Computed values

* In₆NP₅ in C222, #21: GFN1-xTB (tight binding) Debye temperature ΘD from the average sound velocity 264.1 K
* PbSiP₂ in P3m1, #156, (0001)-plane biaxial strain: +1.6%: GW (G0W0@PBE) calculated lowest direct band-gap energy E_dir 1.232 eV
* SrZnNF in P4/nmm, #129: HSE06@PBE calculated VBM–CBM gap 2.5 eV
* BeCdSeS in Pmm2: SevenNet-l3i5 (machine-learned potential) bulk modulus 63 GPa
* Ga₅Al₃Se₆S₂ in P3m1, #156: DFT-LDA calculated lowest direct band-gap energy E_dir 0.882 eV
* NiCu₅ in C2/m, #12, (001)-plane biaxial strain: -0.75%: GGA-PBE DOS within ~0.2 eV of EF 0.409 states/eV per atom
* Sb4Se3S3 in Pmn21, -2.4% biaxial strain in the (010) plane, other dimensions held: DFT-LDA calculated lowest direct band-gap energy E_dir 0.781 eV [experimental value: Sb4Se3S3 (alloy, Pnma): band gap 1.33 eV (nanostructure, optical absorption)]
* InGaAl₂O₆ in R3, #146, +2% strain along [0001], no Poisson relaxation: RPBE calculated VBM–CBM gap 2.7 eV
* MnFe₂Ni₂ in P4/mmm, #123, -1.5% [001] uniaxial strain: PET-OMat-S (machine-learned potential) total energy per atom referenced to zero strain 1.092 meV per atom, tension-positive uniaxial stress -2.039 GPa
* TaVCN in P3m1, #156, (101̄0)-plane biaxial strain: +4.5%: GGA-PBE DOS within ~0.2 eV of EF 0.737 states/eV per atom, mean Fermi velocity ⟨vF⟩ 2.604 10⁵ m/s, total energy per atom referenced to zero strain 80.97 meV per atom, average in-plane normal stress (+ tensile, − compressive) 25.74 GPa
* hcp Lu, 4 GPa: SevenNet-0 (machine-learned potential) volume 27 Å^3/atom [experimental value: Lu (P63/mmc) at ambient pressure: volume 29.50 Å³/atom (diffraction)]
* Ga₄PAs₃ in Pc, #7, (010)-plane biaxial strain: +2%: GGA-PBEsol volume 23 Å^3/atom
* CoSbS in P2₁3, #198, -0.5% [001] uniaxial strain: PBE0 (remark: doubtful: the step to a band edge, which was taken from another method's bands, may not hold here) calculated lowest direct band-gap energy E_dir 2.257 eV [experimental value: unstrained CoSbS (Pbca): band gap 0.69 eV (polycrystal, Arrhenius slope of the intrinsic resistivity above 700 K)]
* Cd₅Hg₃S₇Se in R3m, #160, +4.5% strain along [0001], no Poisson relaxation: GGA-PBE total energy per atom referenced to zero strain 13.60 meV per atom, tension-positive uniaxial stress 3.543 GPa
* B8 BaO, +1% biaxial strain in (0001), no Poisson relaxation: GGA-PBE total energy per atom referenced to zero strain 1.795 meV per atom, average in-plane normal stress (+ tensile, − compressive) 1.595 GPa
* ScGa2AlO6 in R3: MACE-MPA-0 (machine-learned potential) G_VRH 85.11 GPa, VRH-averaged elastic modulus E 222.3 GPa, c11 336.0 GPa, c12 155.5 GPa, c13 113.1 GPa, c33 296.0 GPa